{"formula": "Ti2VO5", "sg": "C2/c", "case": "temperature: 300", "xc": "HSE06 hybrid DFT", "remark": "without scattering by spins, k-mesh untested", "HSE06 BTE lattice thermal conductivity κL in the best-conducting direction at 300 K [W/m-K]": 10.05, "Tr(κL)/3 of the isotope-pure crystal at 300 K from the phonon Boltzmann equation with HSE06 [W/m-K]": 9.02, "κph(300 K) along a from HSE06 Boltzmann transport calculations [W/m-K]": 8.78, "BTE-calculated LTC along the b axis at 300 K using HSE06 [W/m-K]": 8.17, "lattice thermal conductivity along the c axis at 300 K (BTE, HSE06) [W/m-K]": 9.97}
{"formula": "GeSe2", "sg": "Fd-3m", "case": "temperature: 300", "xc": "HSE06 hybrid DFT", "remark": "k-mesh untested", "HSE06 BTE lattice thermal conductivity κL in the best-conducting direction at 300 K [W/m-K]": 2.26, "Tr(κL)/3 of the isotope-pure crystal at 300 K from the phonon Boltzmann equation with HSE06 [W/m-K]": 2.27, "κph(300 K) along a from HSE06 Boltzmann transport calculations [W/m-K]": 2.26, "BTE-calculated LTC along the b axis at 300 K using HSE06 [W/m-K]": 2.26, "lattice thermal conductivity along the c axis at 300 K (BTE, HSE06) [W/m-K]": 2.26}
{"formula": "Zn2NI", "sg": "Pnma", "xc": "HSE06 hybrid DFT", "HSE06 BTE lattice thermal conductivity κL in the best-conducting direction at 300 K [W/m-K]": 1.93, "relative increase in HSE06 κph at T = 300 K with all elements monoisotopic [%]": 8.4}
{"formula": "delafossite AgScO2", "sg": "R-3m", "case": "temperature: 300", "xc": "HSE06 hybrid DFT", "HSE06 BTE lattice thermal conductivity κL in the best-conducting direction at 300 K [W/m-K]": 32.86, "Tr(κL)/3 of the isotope-pure crystal at 300 K from the phonon Boltzmann equation with HSE06 [W/m-K]": 25.41, "4-phonon scattering normalised by total scattering for heat-transporting modes at 300 K (phonon Boltzmann equation, HSE06 hybrid DFT) [%]": 14.8, "MFP below which phonons contribute 50% of κ_lat at 300 K (HSE06, BTE) [nm]": 61.3, "κph(300 K) along a from HSE06 Boltzmann transport calculations [W/m-K]": 21.43, "BTE-calculated LTC along the b axis at 300 K using HSE06 [W/m-K]": 21.43}
{"formula": "Ga2GeO5", "sg": "Pnnm", "case": "temperature: 300", "xc": "HSE06 hybrid DFT", "HSE06 BTE lattice thermal conductivity κL in the best-conducting direction at 300 K [W/m-K]": 5.41, "Tr(κL)/3 of the isotope-pure crystal at 300 K from the phonon Boltzmann equation with HSE06 [W/m-K]": 4.33, "4-phonon scattering normalised by total scattering for heat-transporting modes at 300 K (phonon Boltzmann equation, HSE06 hybrid DFT) [%]": 13.0, "MFP below which phonons contribute 50% of κ_lat at 300 K (HSE06, BTE) [nm]": 35.8, "κph(300 K) along a from HSE06 Boltzmann transport calculations [W/m-K]": 3.13, "BTE-calculated LTC along the b axis at 300 K using HSE06 [W/m-K]": 4.33}
{"formula": "Li2CaGeO4", "sg": "I-42m", "case": "temperature: 300", "xc": "HSE06 hybrid DFT", "HSE06 BTE lattice thermal conductivity κL in the best-conducting direction at 300 K [W/m-K]": 7.21, "Tr(κL)/3 of the isotope-pure crystal at 300 K from the phonon Boltzmann equation with HSE06 [W/m-K]": 6.46, "4-phonon scattering normalised by total scattering for heat-transporting modes at 300 K (phonon Boltzmann equation, HSE06 hybrid DFT) [%]": 15.1, "MFP below which phonons contribute 50% of κ_lat at 300 K (HSE06, BTE) [nm]": 19.0, "κph(300 K) along a from HSE06 Boltzmann transport calculations [W/m-K]": 7.21, "BTE-calculated LTC along the b axis at 300 K using HSE06 [W/m-K]": 7.21}
{"formula": "CuZn2AlSe4", "sg": "I-42m", "xc": "HSE06 hybrid DFT", "HSE06 BTE lattice thermal conductivity κL in the best-conducting direction at 300 K [W/m-K]": 8.14}
{"formula": "ZrCuRbTe3", "sg": "P2_1/m", "xc": "HSE06 hybrid DFT", "HSE06 BTE lattice thermal conductivity κL in the best-conducting direction at 300 K [W/m-K]": 1.41, "relative increase in HSE06 κph at T = 300 K with all elements monoisotopic [%]": 0.44}
{"formula": "chalcopyrite CuGaTe2", "sg": "I-42d", "case": "temperature: 300", "xc": "HSE06 hybrid DFT", "HSE06 BTE lattice thermal conductivity κL in the best-conducting direction at 300 K [W/m-K]": 10.26, "Tr(κL)/3 of the isotope-pure crystal at 300 K from the phonon Boltzmann equation with HSE06 [W/m-K]": 10.09, "4-phonon scattering normalised by total scattering for heat-transporting modes at 300 K (phonon Boltzmann equation, HSE06 hybrid DFT) [%]": 15.2, "MFP below which phonons contribute 50% of κ_lat at 300 K (HSE06, BTE) [nm]": 160.5, "κph(300 K) along a from HSE06 Boltzmann transport calculations [W/m-K]": 9.73, "BTE-calculated LTC along the b axis at 300 K using HSE06 [W/m-K]": 9.73, "expt.": "thermal conductivity 0.064 W/(cm K) (chalcopyrite)"}
{"formula": "Al3CuAs2Te2", "sg": "P-4m2", "xc": "HSE06 hybrid DFT", "HSE06 BTE lattice thermal conductivity κL in the best-conducting direction at 300 K [W/m-K]": 15.67}
{"formula": "ordered Mg0.5Zn0.5Se", "sg": "Pmn2_1", "case": "temperature: 300", "xc": "HSE06 hybrid DFT", "HSE06 BTE lattice thermal conductivity κL in the best-conducting direction at 300 K [W/m-K]": 14.01, "Tr(κL)/3 of the isotope-pure crystal at 300 K from the phonon Boltzmann equation with HSE06 [W/m-K]": 13.65, "4-phonon scattering normalised by total scattering for heat-transporting modes at 300 K (phonon Boltzmann equation, HSE06 hybrid DFT) [%]": 14.0, "MFP below which phonons contribute 50% of κ_lat at 300 K (HSE06, BTE) [nm]": 103.8, "κph(300 K) along a from HSE06 Boltzmann transport calculations [W/m-K]": 14.01, "BTE-calculated LTC along the b axis at 300 K using HSE06 [W/m-K]": 12.40}
{"formula": "NdZnAsO", "sg": "P4/nmm", "xc": "HSE06 hybrid DFT", "HSE06 BTE lattice thermal conductivity κL in the best-conducting direction at 300 K [W/m-K]": 7.89, "relative increase in HSE06 κph at T = 300 K with all elements monoisotopic [%]": 1.3}
{"formula": "CaSr5O6", "sg": "C2/m", "xc": "HSE06 hybrid DFT", "HSE06 BTE lattice thermal conductivity κL in the best-conducting direction at 300 K [W/m-K]": 6.51}
{"formula": "KLa2NbO6", "sg": "C2/m", "xc": "HSE06 hybrid DFT", "HSE06 BTE lattice thermal conductivity κL in the best-conducting direction at 300 K [W/m-K]": 4.08}
{"formula": "ZnBaGeSe4", "sg": "Ama2", "case": "temperature: 300, grain: 20", "xc": "HSE06 hybrid DFT", "HSE06 BTE lattice thermal conductivity κL in the best-conducting direction at 300 K [W/m-K]": 1.90, "Tr(κL)/3 of the isotope-pure crystal at 300 K from the phonon Boltzmann equation with HSE06 [W/m-K]": 1.60, "4-phonon scattering normalised by total scattering for heat-transporting modes at 300 K (phonon Boltzmann equation, HSE06 hybrid DFT) [%]": 6.3, "MFP below which phonons contribute 50% of κ_lat at 300 K (HSE06, BTE) [nm]": 31.6, "κph(300 K) along a from HSE06 Boltzmann transport calculations [W/m-K]": 1.06, "BTE-calculated LTC along the b axis at 300 K using HSE06 [W/m-K]": 1.90}
{"formula": "paraguanajuatite (Bi2Se3)", "case": "temperature: 300", "xc": "HSE06+D3", "HSE06 BTE lattice thermal conductivity κL in the best-conducting direction at 300 K [W/m-K]": 3.03, "Tr(κL)/3 of the isotope-pure crystal at 300 K from the phonon Boltzmann equation with HSE06 [W/m-K]": 2.48, "4-phonon scattering normalised by total scattering for heat-transporting modes at 300 K (phonon Boltzmann equation, HSE06 hybrid DFT) [%]": 6.0, "MFP below which phonons contribute 50% of κ_lat at 300 K (HSE06, BTE) [nm]": 27.9, "κph(300 K) along a from HSE06 Boltzmann transport calculations [W/m-K]": 3.03, "BTE-calculated LTC along the b axis at 300 K using HSE06 [W/m-K]": 3.03, "expt.": "thermal conductivity 1.74 W/(m K) (in the basal plane, 300 K, less the electrons' part, lattice part)"}
{"formula": "TiAl4O8", "sg": "C2/m", "xc": "HSE06 hybrid DFT", "HSE06 BTE lattice thermal conductivity κL in the best-conducting direction at 300 K [W/m-K]": 30.80, "relative increase in HSE06 κph at T = 300 K with all elements monoisotopic [%]": 0.48}
{"formula": "Nb2AcCsO7", "sg": "P4/mmm", "xc": "HSE06 hybrid DFT", "HSE06 BTE lattice thermal conductivity κL in the best-conducting direction at 300 K [W/m-K]": 4.01}
{"formula": "ordered MgSe0.2S0.8", "sg": "I4/mmm", "xc": "HSE06 hybrid DFT", "HSE06 BTE lattice thermal conductivity κL in the best-conducting direction at 300 K [W/m-K]": 7.81}
{"formula": "Mn3Ni2O8", "sg": "C2/m", "case": "temperature: 300", "xc": "HSE06 hybrid DFT", "remark": "without scattering by spins", "HSE06 BTE lattice thermal conductivity κL in the best-conducting direction at 300 K [W/m-K]": 31.57, "Tr(κL)/3 of the isotope-pure crystal at 300 K from the phonon Boltzmann equation with HSE06 [W/m-K]": 26.08, "κph(300 K) along a from HSE06 Boltzmann transport calculations [W/m-K]": 16.28, "BTE-calculated LTC along the b axis at 300 K using HSE06 [W/m-K]": 29.48, "lattice thermal conductivity along the c axis at 300 K (BTE, HSE06) [W/m-K]": 30.93}
{"formula": "CrVO4-type GaPO4", "sg": "Cmcm", "xc": "HSE06 hybrid DFT", "HSE06 BTE lattice thermal conductivity κL in the best-conducting direction at 300 K [W/m-K]": 7.99}
{"formula": "Y2O2Se", "sg": "P-3m1", "case": "temperature: 300", "xc": "HSE06 hybrid DFT", "HSE06 BTE lattice thermal conductivity κL in the best-conducting direction at 300 K [W/m-K]": 14.74, "Tr(κL)/3 of the isotope-pure crystal at 300 K from the phonon Boltzmann equation with HSE06 [W/m-K]": 14.70, "4-phonon scattering normalised by total scattering for heat-transporting modes at 300 K (phonon Boltzmann equation, HSE06 hybrid DFT) [%]": 5.1, "MFP below which phonons contribute 50% of κ_lat at 300 K (HSE06, BTE) [nm]": 36.9, "κph(300 K) along a from HSE06 Boltzmann transport calculations [W/m-K]": 14.74, "BTE-calculated LTC along the b axis at 300 K using HSE06 [W/m-K]": 14.74}
{"formula": "PbSb2O6-type CaSb2O6", "sg": "P-31m", "xc": "HSE06 hybrid DFT", "HSE06 BTE lattice thermal conductivity κL in the best-conducting direction at 300 K [W/m-K]": 16.95}
{"formula": "chalcopyrite InLiTe2", "xc": "HSE06 hybrid DFT", "HSE06 BTE lattice thermal conductivity κL in the best-conducting direction at 300 K [W/m-K]": 7.01}
{"formula": "wurtzite BeO", "sg": "P63mc", "xc": "HSE06 hybrid DFT", "HSE06 BTE lattice thermal conductivity κL in the best-conducting direction at 300 K [W/m-K]": 390.34, "relative increase in HSE06 κph at T = 300 K with all elements monoisotopic [%]": 1.9}
{"formula": "Zn2SiS4", "sg": "I-4", "case": "temperature: 300", "xc": "HSE06 hybrid DFT", "HSE06 BTE lattice thermal conductivity κL in the best-conducting direction at 300 K [W/m-K]": 10.86, "Tr(κL)/3 of the isotope-pure crystal at 300 K from the phonon Boltzmann equation with HSE06 [W/m-K]": 11.00, "4-phonon scattering normalised by total scattering for heat-transporting modes at 300 K (phonon Boltzmann equation, HSE06 hybrid DFT) [%]": 6.5, "MFP below which phonons contribute 50% of κ_lat at 300 K (HSE06, BTE) [nm]": 208.3, "κph(300 K) along a from HSE06 Boltzmann transport calculations [W/m-K]": 10.86, "BTE-calculated LTC along the b axis at 300 K using HSE06 [W/m-K]": 10.86}
{"formula": "AlBN2", "sg": "Pmc2_1", "xc": "HSE06 hybrid DFT", "HSE06 BTE lattice thermal conductivity κL in the best-conducting direction at 300 K [W/m-K]": 80.36, "relative increase in HSE06 κph at T = 300 K with all elements monoisotopic [%]": 1.41}
{"formula": "Cu2InGaSe4", "sg": "I-42m", "case": "temperature: 300", "xc": "HSE06 hybrid DFT", "HSE06 BTE lattice thermal conductivity κL in the best-conducting direction at 300 K [W/m-K]": 6.77, "Tr(κL)/3 of the isotope-pure crystal at 300 K from the phonon Boltzmann equation with HSE06 [W/m-K]": 6.38, "4-phonon scattering normalised by total scattering for heat-transporting modes at 300 K (phonon Boltzmann equation, HSE06 hybrid DFT) [%]": 15.1, "MFP below which phonons contribute 50% of κ_lat at 300 K (HSE06, BTE) [nm]": 216.3, "κph(300 K) along a from HSE06 Boltzmann transport calculations [W/m-K]": 6.77, "BTE-calculated LTC along the b axis at 300 K using HSE06 [W/m-K]": 6.77}
{"formula": "Cd2Si2As3P", "sg": "C2", "xc": "HSE06 hybrid DFT", "HSE06 BTE lattice thermal conductivity κL in the best-conducting direction at 300 K [W/m-K]": 10.04}
{"formula": "β′-MoO3", "sg": "P2_1/c", "xc": "HSE06 hybrid DFT", "HSE06 BTE lattice thermal conductivity κL in the best-conducting direction at 300 K [W/m-K]": 7.51, "relative increase in HSE06 κph at T = 300 K with all elements monoisotopic [%]": 1.19}
{"formula": "Ba2V2Te2O11", "sg": "P21/m", "case": "temperature: 300", "xc": "HSE06 hybrid DFT", "HSE06 BTE lattice thermal conductivity κL in the best-conducting direction at 300 K [W/m-K]": 1.00, "Tr(κL)/3 of the isotope-pure crystal at 300 K from the phonon Boltzmann equation with HSE06 [W/m-K]": 0.78, "4-phonon scattering normalised by total scattering for heat-transporting modes at 300 K (phonon Boltzmann equation, HSE06 hybrid DFT) [%]": 23.0, "MFP below which phonons contribute 50% of κ_lat at 300 K (HSE06, BTE) [nm]": 4.7, "κph(300 K) along a from HSE06 Boltzmann transport calculations [W/m-K]": 0.59, "BTE-calculated LTC along the b axis at 300 K using HSE06 [W/m-K]": 1.00}
{"formula": "HfZnN2", "sg": "P3m1", "xc": "HSE06 hybrid DFT", "HSE06 BTE lattice thermal conductivity κL in the best-conducting direction at 300 K [W/m-K]": 10.59}